DFT results

Within DFT (PBEsol), ThAu2Ga2 in I4/mmm, #139 is found to have a ρ of 12.70 g/cm^3 and a DOS(EF) of 0.47 per eV per atom.

Within r2SCAN meta-GGA, VCr2C2 in Cmcm is found to have an absolute value of the spin polarization at EF of 0.0 %.

Within r2SCAN meta-GGA, niobium phosphide in P-6m2, #187 is found to have a formation enthalpy of -1.10 eV per atom.

β1-Cu3Al in Fm-3m was studied in r2SCAN meta-GGA, where its width of the transparency window above the lowest plasmon equals 0.01 eV, its spectral width of the hyperbolic region equals 0.00 eV, its CIELAB chroma C*ab equals 48, its CIELAB lightness equals 91, its a* (CIE 1976 L*a*b*) equals 5 and its b* (yellowness/blueness) equals 48.

Ba4Hf3PoO12 in I4/m, #87 was studied in HSE06 hybrid DFT, where its average volume per atom equals 15.1 Å3/atom.

Os2Be in I4/mmm, #139 was studied in PBEsol, from the Fermi surface, where its average unscreened plasma frequency equals 6.39 eV.

NaBa(CO3)F in P-6m2 was studied in r2SCAN meta-GGA (remark: without LO-TO splitting), where its highest phonon wavenumber at q = 0 (without LO–TO splitting) equals 1438 cm-1.

Within r2SCAN+rVV10, LaPdSnH2 in P6_3/mmc, #194 is found to have a Drude plasma energy (maximum over directions) of 5.38 eV and a ratio of the highest to the intermediate plasma energy ħω_p of 1.5.

HfZr3Os4 in I4/mmm was studied in phonons alone in PBEsol, at 300 K, where its electron mean free path at 300 K equals 56.0 nm.

Within r2SCAN+rVV10, CsLiRe2O8 in P-3 is found to have a ρ of 5.15 g/cm^3 and a cohesive energy of the solid of 5.45 eV per atom.

Within r2SCAN+rVV10, Sn2Sb2Se5 in C2/m is found to have a formation enthalpy of -0.31 eV per atom. In experiments on Sn2Sb2Se5 (phase not stated), the formation enthalpy is -338.6 kJ/mol (298 K, EMF).

Within r2SCAN, averaged at 300 K, SeS2 in R-3m is found to have a ⟨mh*⟩ of 0.64 mₑ.

Within r2SCAN meta-GGA, CaPb2GeS4 in R-3m, #166 is found to have a hole effective mass in the heaviest direction of 0.42 mₑ, an energy separation between the highest and second-highest valence bands at the VBM k-point of 0.95 eV, a minimum CB to CB+1 separation ΔE_min around the CBM of 1.00 eV, a minimum splitting between the top two valence bands near the VBM of 0.70 eV and a max(me*, mh*) over all directions of 0.67 mₑ.

Within PBEsol, fully quasi-harmonic, YAlGe in Cmcm is found to have a mean linear thermal expansion coefficient at 300 K (full QHA, PBEsol) of 13.2 10⁻⁶/K.

LiScRuSn in F-43m, #216 was studied in DFT (PBE), where its formation enthalpy equals -0.46 eV per atom.

Al(N3)Cl2 in C2/m, #12 was studied in r2SCAN+rVV10, where its wavenumber of the softest optical phonon equals 52 cm-1, its highest zone-centre phonon wavenumber with the longitudinal-optical (LO) correction equals 2408 cm-1, its total hyperbolic bandwidth equals 426 cm-1 and its ω_min of the polar optical modes equals 193 cm-1.

Within r2SCAN meta-GGA, Cs4K2(O2)3 in Immm, #71 is found to have a ρ of 4.02 g/cm^3, an energy above the convex hull of competing phases of 28 meV/atom and a cohesive energy of the solid of 2.92 eV per atom.

Within r2SCAN meta-GGA, NaBaIrH6 in F-43m, #216 is found to have a high-frequency dielectric constant ε∞ (r2SCAN) of 3.47.

YCBr in C2/m, #12 was studied in r2SCAN meta-GGA, where its formation enthalpy equals -1.30 eV per atom.

Within PBEsol with the coupling to phonons, LaAl4 in I4/mmm is found to have a Sommerfeld coefficient of 8.69 mJ/(mol K²).

Within HSE06 hybrid DFT, RbBiCl2F2 in Cmcm is found to have a calculated direct band gap of 5.40 eV.

SrPd4B in Pnma was studied in r2SCAN meta-GGA, where its formation enthalpy equals -0.56 eV per atom.

Within Boltzmann equation in PET-MAD, on a structure that the potential relaxed and DFT didn't, La2CO5 in Cmcm (temperature: 300) is found to have a mean lattice thermal conductivity κL at 300 K (BTE, machine learning potential) of 3.53 W/(m K), a largest eigenvalue of the κl tensor at 300 K (MLIP + BTE) of 3.73 W/(m K), a LTC in the most thermally resistive direction at 300 K from the phonon Boltzmann equation with MLIP force constants of 3.27 W/(m K), an anisotropy factor κ_lat(max)/κ_lat(min) at T = 300 K from the BTE with MLIP force constants of 1.14, a MLIP-BTE average κ_lat at 300 K with no isotope scattering of 3.55 W/(m K) and a MLIP-predicted mean relative line width of the phonon modes at 300 K from the Peierls-Boltzmann equation of 3.9 %.

lead metastannate in R3c, #161 was studied in r2SCAN meta-GGA, where its magnetic moment per atom equals 0.00 μB per atom.

Within r2SCAN meta-GGA, BaCdO2 in Cmc2_1, #36 is found to have a calculated direct band gap of 1.90 eV.

Within r2SCAN, for the best-conducting or the mean polarisation, Na3MgPd2Cd4 in P4/mbm, #127 is found to have an energy ħω_pl of the lowest plasma resonance (highest-conductivity or mean polarisation) of 7.63 eV.

cubic perovskite LAO was studied in r2SCAN meta-GGA, where its average volume per atom equals 10.9 Å3/atom. In experiments on it, the volume is 11.08 Å³/atom (diffraction).

sodium aluminium diphosphate in P2_1/c, #14 was studied in r2SCAN+rVV10 (remark: without LO-TO splitting), where its highest phonon wavenumber at q = 0 (without LO–TO splitting) equals 1298 cm-1.

Within r2SCAN+rVV10, Ti6Cu2Ag in I4/mmm is found to have an average volume per atom of 15.7 Å3/atom.

Within HSE06 hybrid DFT, sodium bismuth sulfide in P4/nmm, #129 is found to have a calculated direct band gap of 1.20 eV. When NaBiS2 (alloy, Fm-3m) is measured, the band gap is 1.4 eV (nanostructure, optical absorption).

Within r2SCAN meta-GGA, SrCa2Rh in Cmcm, #63 is found to have a mean absorption cross section per unit volume of a small sphere in water at wavelengths from 700 to 1350 nm of 7.5 μm² per μm³ and a mean absorption cross section per unit volume of a small sphere in water at wavelengths from 400 to 700 nm of 30.0 μm² per μm³.

Li7Mn2O6F3 in R-3, #148 was studied in r2SCAN+U (remark: the magnetic order is undecided), where its maximum local moment m_max equals 2.61 μ_B, its magnetic polarization J equals 0.48 T and its FM stabilisation energy against the most favourable competing order equals 0.0 meV per magnetic atom.